DFT results

## Ag3Tl2BiO6 (space group C2/m)
MACE-MPA-0 (machine-learned potential) results
Debye temperature from elastic constants: 206.4 K

## BaBi2O4 (space group C2/m), at 4.5 GPa
r2SCAN+D3(BJ)-ATM results
calculated bandgap: 2.91 eV

## rhombohedral AlIn3O6 (space group R-3, rhombohedral)
PBEsol results
bulk modulus B0: 171 GPa

## monoclinic Cl5FNa2Sn (space group Cm, monoclinic)
r2SCAN+D3(BJ)-ATM results
ΔEf: -1.82 eV/atom

## tetragonal BeS (space group P4_2/mnm, tetragonal)
PET-MAD-S 1.6 (machine-learned potential) results
average lattice thermal conductivity at 300 K: 75.42 W/(m·K)
κ_lat ⊥ c at 300 K: 60.70 W/(m·K)
κL along the c axis at 300 K: 104.8 W/(m·K)
directionally averaged lattice thermal conductivity at 300 K without isotope scattering: 79.38 W/(m·K)

## hexagonal AgF2K (space group P6_3/mmc, hexagonal), (11-20) biaxial strain, ε = +3%
PBEsol results
strain energy per atom: 5.480 meV/atom
average in-plane stress (σxx + σyy)/2 (tensile > 0): 1.846 GPa

## Si4GeC3 (space group P-43m), -0.8% biaxial strain in the (001) plane
rMS-RPBEl results
mean atomic volume: 12.7 Å³/atom

## monoclinic Mg2S3Se3Zn4 (space group P2/m, monoclinic)
HSE06 results
calculated direct band gap: 1.096 eV

## tetragonal Al3AuSr (space group I4mm, tetragonal)
LDA results
ΔEf: -0.55 eV/atom

## hexagonal AsBe2Li2P (space group P-6m2, hexagonal)
rSCAN results
electron band mass: 0.31 m₀

## tetragonal AsTa (space group I4_1md, tetragonal)
r²SCAN results
lattice parameter a: 3.438 angstrom
unit cell dimension c: 11.74 angstrom
mass density: 12.24 g/cm^3
mean nearest-neighbor separation: 2.611 angstrom
distance from tantalum to the closest atom in its first coordination shell: 2.611 angstrom
longest Ta–X distance (X = first-shell neighbor): 2.618 angstrom
experimental value: a = 3.437, c = 11.656 Å (body-centred tetragonal, earlier structural studies)

## orthorhombic NiOZr3 (space group Cmcm, orthorhombic), (001) biaxial strain, ε = -1%
vdW-DF2 results
mean atomic volume: 16.9 Å³/atom

## rhombohedral BaSSeSr (space group R3m, rhombohedral)
r²SCAN results
softest optical mode frequency at q = 0 (negative if unstable): 84.74 cm^-1
average lattice thermal conductivity at 300 K: 4.466 W/(m·K)
κ_lat ⊥ c at 300 K: 4.527 W/(m·K)
κL along the c axis at 300 K: 4.346 W/(m·K)
directionally averaged lattice thermal conductivity at 300 K without isotope scattering: 4.523 W/(m·K)

## trigonal AlAsGa5N5 (space group P3m1, trigonal)
r²SCAN results
remark: without LO-TO splitting
highest optical phonon frequency at Γ: 749 cm^-1

## tetragonal NbTa2 (space group P4/nmm, tetragonal)
GAM results
calculated bandgap: 0.00 eV

## triclinic Cr2MnSe4 (space group P-1, triclinic), (001) biaxial strain, ε = -3%
HSE06 results
calculated bandgap: 0.94 eV

## zinc-blende InP, (110) biaxial strain, ε = -2%
HSE06 results
calculated bandgap: 1.41 eV
experimental value: unstrained InP (sphalerite, F-43m): band gap 1.3 eV

## orthorhombic AsNb8P7 (space group Cmm2, orthorhombic), (010) biaxial strain, ε = +0.8%
r2SCAN+SOC results
N(E) within ~0.4 eV of EF: 0.234 states/eV per atom
strain energy per atom: 2.043 meV/atom
average in-plane stress (σxx + σyy)/2 (tensile > 0): 2.466 GPa

## rhombohedral Ge3Si5Sn2 (space group R3m, rhombohedral)
r²SCAN results
N(E) within ~0.2 eV of EF: 0.039 states/eV per atom

## Mg3Pd6Ag2Au (space group C2/m)
r²SCAN results
softest optical mode frequency at q = 0 (negative if unstable): 50.86 cm^-1

## Hf2SSe2Te (space group P3m1)
HSE06+D3(BJ) results
ΔEf: -1.47 eV/atom

## monoclinic In2SSe2 (space group Cm, monoclinic)
evGW0@r2SCAN results
calculated bandgap: 1.80 eV

## trigonal Ge2MgSrZn2 (space group P-3m1, trigonal)
PET-OMAD-S (machine-learned potential) results
ΔEf: -0.36 eV/atom

## trigonal Cd3S2Te2Zn (space group P3m1, trigonal), at 6 gigapascals
PET-MAD-S 1.6 (machine-learned potential) results
remark: without LO-TO splitting
highest optical phonon frequency at Γ: 339 cm^-1

## tetragonal GaNSc2Y (space group P4/mmm, tetragonal)
WC results
N(E) within ~0.2 eV of EF: 0.442 states/eV per atom

## Cr2PdNi3P3 (space group Amm2)
PBEsol results
bulk modulus B0: 187 GPa

## hexagonal P2RuSc6 (space group P-62m, hexagonal)
optB88-vdW results
mean atomic volume: 19.2 Å³/atom

## Cu2Ta3 (space group P-3m1)
PBEsol results
mean atomic volume: 16.3 Å³/atom

## tetragonal AuNi5 (space group P4/mmm, tetragonal)
PBEsol+SOC results
N(E) within ~0.2 eV of EF: 1.630 states/eV per atom
highest spin moment of any atom: 0.640 μ_B
maximum absolute m_orb over all atomic sites: 0.065 μ_B

## trigonal As4Ga6PSb (space group P3m1, trigonal)
PBEsol results
ΔEf: -0.26 eV/atom

## WN (space group P63mc)
OFR2 results
mean atomic volume: 10.1 Å³/atom
experimental value: WN (P-6m2): volume 10.23 Å³/atom (diffraction)

## monoclinic PbSe2Sr4Te3 (space group Cm, monoclinic)
PBEsol results
mean atomic volume: 33.2 Å³/atom